When A-type lutetia in No. 164 is calculated with PBEsol0, the calculated smallest direct gap is 6.187 eV. Measurements on Lu2O3 (cubic, Ia-3) find a band gap of 5.8 eV.
When AlWO4 in No. 12 (+3% equibiaxial strain in (100)) is calculated with DFT-HSE06, the volume is 10 Å³/atom. In experiments on unstrained AlWO4 (C2/m), the volume is 9.78 Å³/atom (diffraction).
When Fe2NiBa2O6 in No. 64 is calculated with PBE+U, the formation energy is -2.0 eV/atom.
When ZnPb2SnS4 in C2/m is calculated with PET-OMat-S (machine-learned potential) (remark: doubtful: it relaxed to a cell whose proportions differ from the given one's by over 8%), the bulk modulus is 23 GPa.
When Bi2CN2O2 in No. 164 is calculated with DFT-PBEsol (remark: without LO-TO splitting), the highest zone-center phonon frequency is 2052 cm-1.
We ran DFT-PBEsol on R-niobium(V) oxide (uniaxial strain ε = +2.4% along [001]) and found that its mean electron effective mass is 0.72 m_e. As measured, Nb2O5 (α) has an electron mass of 4 m_e (oxygen-deficient, n-type, Seebeck effect).
When Si6CSn4Ge in No. 1 is calculated with PET-OMAD-S (machine-learned potential), the volume is 22 Å³/atom.
When CrPt5 in Pm is calculated with DFT-PBEsol, the volume is 15 Å³/atom.